Simulation summary

Compound; Symmetry; Case; Functional; Remark; Result; lab value
CrNi3; Pmmn; -; LDA; -; magnetic moment per atom 0.00 Bohr magnetons per atom; -
Ag4In; R-3m; -; PBEsol; -; formation energy 0.03 eV atom⁻¹; -
ordered W0.75Mo0.25O3; I4mm; uniaxial strain ∥ [100]: +2.4%, transverse dimensions constant; evGW0@r2SCAN; doubtful; extinction coefficient at 589 nm 0.173; -
tetragonal Nb5Ge3; -; -0.5% equibiaxial strain in (100); HSE06; -; atomic volume 16.5 Å3/atom; -
Hf3Mn2Ag; P4/mmm; -; r2SCAN; -; electronic density of states near the Fermi level (within about 0.2 eV) 0.639 states/eV per atom; -
CH2ClI; Pna2_1; -1% equibiaxial strain in (001); HSE06+D3(BJ); -; atomic volume 19.3 Å3/atom; unstrained CH2ClI (Pna21): volume 20.71 Å³/atom (180 K, diffraction)
Cd3Zn4SSe6; Cm; -; CAM-B3LYP; -; theoretical E_g 4.58 eV; -
SrCuO2; P4/mmm; in the unit cell of SrAgO2; r2SCAN; -; elastic Debye temperature θ_D 393.3 K; -
La2BiAs; P4/mmm; -; PBEsol+D3; -; electronic density of states near the Fermi level (within about 0.2 eV) 0.120 states/eV per atom; -
TiCo2NiSi4; Pm; -; WC; -; electronic density of states near the Fermi level (within about 0.2 eV) 0.494 states/eV per atom; -
ordered Sn1.25Si0.75Pb; P3m1; -1.5% equibiaxial strain in (11-20); HSE06; -; electronic density of states near the Fermi level (within about 0.4 eV) 0.119 states/eV per atom; -
FeMn2PtNi4; Pmmm; -; r2SCAN+rVV10; not the ground state; "electronic density of states near the Fermi level (within about 0.2 eV) 0.426 states/eV per atom; spin polarization P close to the Fermi level -25.51 %; largest on-site spin moment 3.760 μ_B"; -